Computed values

Q: What does PET-OMat-S (machine-learned potential) give for Ag2CuInS4 in I-42m, #121 (biaxially strained by +1.6% in the (001) plane)?
A: The volume per atom is 22.6 Å³ per atom.

Q: What does rVV10 give for C7H7IN2Se in P-1, #2 (under an applied pressure of 2 GPa)?
A: The volume per atom is 11.4 Å³ per atom.

Q: What does PBEsol give for Ti4FeC2N3 in R3m, #160?
A: The volume per atom is 9.2 Å³ per atom.

Task: estimate the PBEsol result for A15 Nb3Si in Pm-3n, #223 (under uniaxial strain of +0.8% in the [001] direction).
Answer: volume per atom 16.3 Å³ per atom
Experimentally, unstrained Nb3Si (Pm-3m) has a volume of 18.79 Å³/atom (diffraction).

Task: estimate the PBEsol result for YPdAl5 in P4/mmm, #123 (under uniaxial strain of +0.5% in the [100] direction).
Answer: volume per atom 18.0 Å³ per atom

Q: What does r2SCAN+D3(BJ) give for C4H10Se in P1 (+1.5% biaxial strain in the (010) plane) (remark: doubtful)?
A: The volume per atom is 9.4 Å³ per atom.

Task: estimate the PBEsol result for Nb5MnRh4 in P4/mmm, #123.
Answer: volume per atom 15.1 Å³ per atom

Task: estimate the EAM (force field) result for FeNi2Au in R-3m (-1.5% biaxial strain in the (0001) plane).
Answer: volume per atom 12.7 Å³ per atom

Task: estimate the r2SCAN+D3(BJ)-ATM result for C18H12IN3O3 in P-1.
Answer: volume per atom 10.6 Å³ per atom

Task: estimate the PBEsol result for Ti3RuCoCu in I4/mmm, #139 (ordering with I4/mmm symmetry, 80% of pairs unlike).
Answer: volume per atom 13.6 Å³ per atom

Task: estimate the r2SCAN result for In4SiS3 in Pmmm, #47.
Answer: volume per atom 22.0 Å³ per atom

Q: What does r2SCAN+D3(BJ) give for C4H5BrN2O in P-1, #2 (biaxially strained by -2% in the (001) plane)?
A: The volume per atom is 10.7 Å³ per atom.
When unstrained C4H5BrN2O (P-1) is measured, the volume is 11.53 Å³/atom (293 K, diffraction).

Q: What does rev-vdW-DF2 give for InGaS3 in R3m, #160?
A: The volume per atom is 20.7 Å³ per atom.

Q: What does PET-OMat-S (machine-learned potential) give for SrCa2Te3 in P-3m1, #164?
A: The volume per atom is 34.5 Å³ per atom.

Task: estimate the PBEsol result for FeS in P-6m2, #187 (under an applied pressure of 12 GPa) (remark: not the ground state).
Answer: volume per atom 11.7 Å³ per atom
In experiments on FeS (P-62c) at ambient pressure, the volume is 15.10 Å³/atom (diffraction).

Task: estimate the LAK result for Ga4P3N in Pm-3m, #221.
Answer: volume per atom 15.5 Å³ per atom